Simulation summary

When Ag2Al4IrPt (space group P4mm) is calculated with SevenNet-l3i5 (machine-learned potential), the elastic stiffness constant C44 is 7.21 GPa, the Poisson's ratio (Voigt–Reuss–Hill average) is 0.447, the polycrystalline longitudinal sound velocity is 3.732 km s⁻¹, the transverse sound velocity v_t of the polycrystalline aggregate is 1.155 km s⁻¹ and the Debye temperature Θ_D from the average sound velocity is 157.0 K.
We ran LDA on AuBiTe (space group C2/c) (remark: doubtful: it relaxed to a cell whose proportions differ from the given one's by over 8%) and found that its volume is 26.6 Å^3/atom.
When Ge4NiPd5 (space group Pm) (-1.5% [100] uniaxial strain) is calculated with r²SCAN, the volume is 15.6 Å^3/atom.
When As5B6Sb (space group Cm) (+2% (001) biaxial strain, out-of-plane dimension fixed) is calculated with PBEsol, the calculated band gap is 0.71 eV.
We ran HSE12 on tin(II) selenide (SnSe) (space group Pm-3m) (with the lattice vectors of SnTe) and found that its mean density of states in a window of roughly ±0.2 eV centred on E_F is 0.200 states/eV per atom and its mean Fermi velocity ⟨v_F⟩ is 5.798 10⁵ m/s.
We ran rVV10 on C6H8N2 (space group P2_1/c) and found that its average electron effective mass is 1.90 m₀.
We ran LDA on Ca2ZnO3 (space group P-3m1) (remark: doubtful: it includes the strain energy of another functional's geometry) and found that its formation energy is -2.70 eV per atom.
We ran r2SCAN+rVV10 on Al4Fe3Mn (space group P4/mmm) and found that its volume is 12.2 Å^3/atom.
We ran PBEsol on a nanosheet of NbTe4W (uniaxial strain of +0.5% in the sheet plane, transverse to the shortest primitive vector) and found that its vacuum work function is 5.00 eV.
When MoN3TaW (space group R3) (+0.75% [0001] uniaxial strain) is calculated with r²SCAN, the volume is 10.3 Å^3/atom.
We ran LDA on HfS2Se2Sn (space group P-3m1) and found that its calculated band gap is 0.57 eV.
We ran PET-OMat-S (machine-learned potential) on CoCuNi2Pt4 (space group P4mm) (remark: without LO-TO splitting) and found that its ω_max(Γ) is 235 1/cm.
When TiGe2 (space group I4/mmm) is calculated with HSE06 (remark: doubtful: it includes the strain energy of another functional's geometry), the formation energy is -0.22 eV per atom.
When Ca2Cl3Cs2FH2 (space group Cmme) is calculated with TM, the average electron effective mass is 0.59 m₀.
We ran HSE06 on rock-salt yttrium mononitride (biaxial ε_∥ = +1.6%, (110) plane) (remark: without LO-TO splitting) and found that its ω_max(Γ) is 210 1/cm.
When NbW (space group P4/nmm) is calculated with RPA@r2SCAN, the energy relative to the Fd-3m ordering is 21.61 meV atom⁻¹.
When Ba3Mg2Cu2Sb4 (space group P-3m1) is calculated with PBE0, the volume is 30.5 Å^3/atom.
When GdCuAl4Ge2 (space group R-3m) (on the lattice of GdAuAl4Ge2) is calculated with PBEsol, the total magnetic moment per atom is 0.88 μB per atom.
When AlBa3O6Sc (space group Cmmm) is calculated with vdW-DF2 (remark: doubtful: it includes the strain energy of another functional's geometry), the formation energy is -3.28 eV per atom.
When BaGe2O6Zn (space group R-3) (with the lattice vectors of SrZnGe2O6) is calculated with HSE06, the average nearest-neighbor distance is 1.942 angstrom and the avg. NN distance at the Ba site (6 neighbors) is 2.562 angstrom.
We ran PBEsol on Ag2Bi2S5Se (space group Cm) (at 3 GPa) and found that its volume is 23.0 Å^3/atom.
We ran PET-OMat-S (machine-learned potential) on FeNi2Te4 (space group C2/m) and found that its volume is 20.1 Å^3/atom.
When BrCl2INiRb2 (space group Amm2) (with the lattice vectors of Rb2PdBrCl2I) is calculated with HSE06, the calculated band gap is 2.67 eV.
We ran HSE06 on ordered Zr0.5Ti0.5O2 (space group I4_1md) and found that its calculated band gap is 3.93 eV. Experimentally, Zr0.5Ti0.5O2 (alloy, Pbcn) has a band gap of 3.65 eV (diffuse reflectance at room temperature).
When YLuO3 (space group Pnma) (+1.5% biaxial strain in the (100) plane) is calculated with PBEsol, the harmonic average of the effective mass of holes over crystal directions is 0.963 m₀, the elastic strain energy is 4.410 meV atom⁻¹ and the mean in-plane normal stress in the tension-positive convention is 3.731 GPa.
When CCoMn2Zn (space group P4/mmm) is calculated with PBEsol+SOC, the total magnetic moment per atom is 0.98 μB per atom.
We ran HSEsol on Ag2Se3Si (space group P2_1/c) and found that its calculated lowest direct band-gap energy E_dir is 1.722 eV.
We ran vdW-DF2 on CoFe6Ni3Pt2 (space group P4mm) and found that its mean density of states in a window of roughly ±0.4 eV centred on E_F is 1.001 states/eV per atom, its spin polarization P close to the Fermi level is -37.52 % and its highest spin moment of any atom is 2.623 μB.
We ran PBEsol+DMFT on FePd6Pt (space group P4/mmm) and found that its largest screened d-shell local moment in the paramagnetic phase is 3.051 μB and its largest equal-time local magnetic moment of any d shell is 3.159 μB.
We ran PBEsol on GaMnIr2 (space group P4/mmm) and found that its ρ is 15.56 g/cm3, its average nearest-neighbor distance is 2.604 angstrom, its lattice parameter along the a axis is 4.230 angstrom, its c-axis lattice parameter is 3.037 angstrom and its avg. NN distance at the Ga site (12 neighbors) is 2.733 angstrom.
When AlGaSSeTe (space group P1) (biaxial ε_∥ = -1%, (100) plane) is calculated with B3PW91, the photon energy at which the absorption coefficient reaches 10 μm⁻¹ is 3.695 eV, the reflectance at 589 nm is 19.72 %, the refractive index at a wavelength of 589 nm is 2.597, the extinction coefficient at 589 nm is 0.000, the refractive index at a wavelength of 193 nm is 2.778 and the extinction coefficient at 193 nm is 2.099.
When NiTi2W3 (space group C2) (at 4 GPa) is calculated with r²SCAN, the volume is 15.1 Å^3/atom.